Q: What does r2SCAN give for PbZnSSe (P4/mmm) (4 GPa)?
A: The change in volume is -5.521 %.

Q: What does HSE06 give for manganese tungstate (MnWO4) (P2/c) (AFM, alternating (001) planes)?
A: The largest spin moment on one atom is 4.490 μB.
Experimentally, MnWO4 (wolframite, monoclinic P2/c) has an ordered moment of 4.5 μB (for Mn, 9 K, neutron diffraction).

Task: estimate the PBE+D3(BJ) result for NaLiHgTe2 (P-4m2) (remark: doubtful: it includes the strain energy of another functional's geometry).
Answer: formation energy -0.51 eV per atom

Task: estimate the PET-MAD-S 1.6 (machine-learned potential) result for LiMgAgSn (F-43m) (remark: without LO-TO splitting).
Answer: highest zone-center phonon frequency 317 cm⁻¹

Task: estimate the PBE+D3(BJ) result for a 2D slab of ordered PtS0.5SeTe0.5.
Answer: lattice constant a 3.771 Å, mean distance to the nearest neighbour 2.530 Å and height between the outermost atoms 7.720 Å

Q: What does HSE06 give for Pb2BiTaO6 (Fm-3m)?
A: The computed smallest direct gap is 1.911 eV.

Task: estimate the PBE result for ordered Ga0.8Al0.2As (Cm) (uniaxial strain ε = +2% along [010]).
Answer: hole mass (harmonic mean over directions) 0.062 m_e, energy relative to the unstrained cell 3.017 meV/atom and uniaxial stress, positive in tension 1.988 GPa

Q: What does PET-MAD-S 1.6 (machine-learned potential) give for In3GaP4 (Pmmm)?
A: The volume is 20.3 Å³ per atom.

Q: What does LDA give for A15 Nb3Ir (remark: doubtful: the k-mesh, or the interpolation on it, may be too coarse)?
A: The density of states within about 0.2 eV of the Fermi level is 0.671 states/eV per atom.

Task: estimate the PET-OMat-S (machine-learned potential) result for RuFe3Pb4 (R3).
Answer: elastic constant C11 67.17 GPa, elastic constant C12 70.63 GPa, elastic constant C13 37.26 GPa, elastic constant C33 132.0 GPa and elastic constant C44 14.57 GPa

Q: What does PET-OMat-S (machine-learned potential) give for Fe2PtNi (Pmm2)?
A: The bulk modulus is 165 GPa.

Q: What does non-SCC DFTB (tight binding) give for high quartz (silica) (uniaxial strain ε = -1.5% along [0001])?
A: The energy relative to the unstrained cell is 0.884 meV/atom and the uniaxial stress, positive in tension is -1.411 GPa.